* Al6 Cu2 Pt3 Rh1 (space group I4mm, #107), +1% equibiaxial strain in (001): r2SCAN (remark: without LO-TO splitting) highest-frequency Γ mode without LO–TO splitting 347 cm^-1
* As1 Os1 Pd1 (space group F-43m, #216): optB86b-vdW volume per atom 16.1 A^3/atom
* Bi1 Mg1 Rb1 (space group P4/nmm, #129), -2.25% equibiaxial strain in (110): HSE06 computed energy band gap 0.97 eV
* Ba2 Lu1 O6 Zr1 (space group C2/m, #12): AM05+U electronic density of states near the Fermi level (within about 0.2 eV) 1.018 states/eV per atom
* Cl4 In1 Na2 Tl1 (space group P2/m, #10): r2SCAN (remark: doubtful) effective mass of electrons 0.62 m_e
* Mn5Ga (space group Cmmm): LDA net spin moment 0.55 μB per atom
* YSi2TaO8 (space group I-4): r2SCAN-L hole eff. mass (directional harmonic avg.) 1.663 m_e
* zinc gallium telluride (space group P-42m, #111), same cell size and shape as ZnAl2Te4: PBEsol minimum optical phonon frequency ω_min at the Γ point (imaginary modes negative) 53.19 cm^-1
* Al2 Ga3 N5 (space group I-4m2, #119): r2SCAN (remark: without LO-TO splitting) highest-frequency Γ mode without LO–TO splitting 801 cm^-1
* Au1 Ga6 La1 (space group P4/mmm, #123), at 10 gigapascals: TM (remark: doubtful: the cell isn't fully relaxed) volume per atom 17.6 A^3/atom
* A-type yttrium(III) oxide (space group P-3m1, #164), shear strain of +1.8% between the [0001] and [11-20] directions: r2SCAN strain energy 1.204 meV per atom, stress in shear 1.584 GPa
* Hg1 Mg3 S3 Te1 (space group R3m, #160): SevenNet-l3i5 (machine-learned potential) elastic stiffness constant C44 14.02 GPa, Poisson's ratio (Hill) 0.355, aggregate compressional wave velocity VP 4.122 km s⁻¹, polycrystalline transverse sound velocity 1.953 km s⁻¹, Debye temperature from elastic wave velocities 219.6 K
* Ag2 C3 Cs2 Si1 (space group Pmm2, #25): r2SCAN computed energy band gap 1.61 eV
* ruthenium metal (space group R-3m, #166): GFN1-xTB (tight binding) volume per atom 14.1 A^3/atom; vs experimental value: Ru (P63/mmc): volume = 13.57 Å³/atom (diffraction)
* Ca3GaO (space group Pm-3m): LDA (remark: without LO-TO splitting) highest-frequency Γ mode without LO–TO splitting 334 cm^-1
* MnFe2Ge (space group Fm-3m): HSE06 (remark: doubtful) volume per atom 13.7 A^3/atom